Computed values

crystal, space group, system, theory, remark, result, experimental value
tetragonal LaLuS2, P4/mmm, -, hybrid DFT (HSE06), -, compression modulus 95 GPa, -
trigonal Sc2CH2, P-3m1, -, DFT (PBEsol), -, lowest zone-center optical phonon frequency (negative if imaginary) 220.8 cm-1, -
Ca3Mn2O5, Immm, -, WC, -, mean density of states in a window of roughly ±0.2 eV centred on EF 0.183 states/eV per atom; spin polarisation near the Fermi level -30.96 %; largest on-site spin moment 3.043 μ_B, -
α-MgCl2, R-3m, -, r2SCAN+D4, -, cell volume per atom 22 Å3/atom, volume 21.88 Å³/atom (diffraction)
Mo2IrRh, P4/mmm, -, PET-MAD-S 1.6 (machine-learned potential), -, C44 164.2 GPa; Voigt-Reuss-Hill Poisson ratio ν_VRH 0.273; longitudinal wave velocity of the polycrystalline aggregate 5.548 km/s; shear sound speed (polycrystalline) 3.102 km/s; elastic Debye temperature θD 420.1 K, -
Y3InO6, R3, -, MACE-MPA-0 (machine-learned potential), -, formation energy from the elements -3.2 eV/atom, -
tetragonal AgScPbO4, I-4, -, SevenNet-l3i5 (machine-learned potential), -, C44 14.14 GPa; Voigt-Reuss-Hill Poisson ratio ν_VRH 0.405, -
Ca2Rh3Sb, R-3m, on the lattice of Ca2Rh3As, DFT (r2SCAN), -, resistivity ρ at 300 K 28 μΩ-cm, -
Sc3Rh2In3, P-62m, -, rVV10, doubtful: it includes the strain energy of another functional's geometry, formation energy from the elements -0.6 eV/atom, -
monoclinic Cu2ZnGeS3Te, Cm, +4.5% [001]/[010] shear strain, DFT (r2SCAN), -, lowest zone-center optical phonon frequency (negative if imaginary) 70.77 cm-1, -
Co2GaAl, P4/mmm, -, DFT (r2SCAN), without LO-TO splitting, highest-frequency Γ mode without LO–TO splitting 378 cm-1, -
orthorhombic GeSi5C2, Amm2, pressurized to 4.5 GPa, hybrid DFT (HSE06), -, calculated bandgap energy 0.0 eV, -
trigonal TaNbC, P31m, -, DFT (PBEsol), -, calculated bandgap energy 0.0 eV, -
rhombohedral In7As2Sb5, R3m, -, revPBE0, -, calculated lowest direct band-gap energy E_dir 0.396 eV, -
rhombohedral ZrSe2, R-3m, -, r2SCAN+rVV10, -, cell volume per atom 26 Å3/atom, -
rhombohedral LiYSe2, R3m, -, SG4, -, me* 0.57 mₑ, -
tetragonal PtPd2Ga, P4/mmm, -, DFT (PBEsol), -, C13 182.2 GPa; C33 268.6 GPa; C44 91.67 GPa; Voigt-Reuss-Hill Poisson ratio ν_VRH 0.360; longitudinal wave velocity of the polycrystalline aggregate 4.638 km/s; shear sound speed (polycrystalline) 2.169 km/s, -
alpha-CdSO4, -, -, DFT (r2SCAN), -, maximum first-shell S–neighbour separation r_max 1.484 Å, -
CS14, R-3m, at 6 GPa, r2SCAN+D3(BJ), -, calculated bandgap energy 2.3 eV, -
tetragonal SrRh2GeP, I4mm, -, DFT (PBEsol), -, formation energy from the elements -0.9 eV/atom, -
cubic Pd4Al3In5, P-43m, -, DFT (PBEsol), -, cell volume per atom 20 Å3/atom, -
Sc3CoCu2, P2/m, -, DFT (r2SCAN), -, net spin moment 0.0 μB per atom, -
rhombohedral ZrSn2S6, R-3, -, DFT-LDA, -, formation energy from the elements -0.8 eV/atom, -
tetragonal Mg2WPt3, P4/mmm, -, hybrid DFT (HSE06), doubtful: it includes the strain energy of another functional's geometry, formation energy from the elements -0.7 eV/atom, -
triclinic Al4TeS5, P1, -, hybrid DFT (HSE06), -, calculated bandgap energy 2.6 eV, -
Hf5BN4, I4/m, at 3 GPa, r2SCAN+rVV10+SOC, -, mean density of states in a window of roughly ±0.2 eV centred on EF 0.240 states/eV per atom, -
tetragonal AgAsF4, P4/mmm, -, DFT (PBEsol), without LO-TO splitting, highest-frequency Γ mode without LO–TO splitting 398 cm-1, -
CdSnSe2, P4/mmm, -, vdW-DF2, -, formation energy from the elements -0.5 eV/atom, -
rhombohedral Hg2Zn3Se4Te, R3m, pressurized to 8 GPa, DFT (r2SCAN), -, a 4.035 Å; unit-cell parameter c 50.41 Å; density 7.294 g/cm3; average nearest-neighbor distance 2.444 Å; shortest Hg–X distance (X in the first shell) 2.535 Å; maximum first-shell Hg–neighbour separation r_max 2.571 Å, -
tetragonal YNb2Al4, I4/mmm, -, mBEEF, -, formation energy from the elements -0.5 eV/atom, -
rhombohedral CsRbSrS2O8, R3m, -, SevenNet-l3i5 (machine-learned potential), -, cell volume per atom 17 Å3/atom, -
trigonal NaPtO6I, P312, -, WC, -, calculated bandgap energy 0.9 eV, -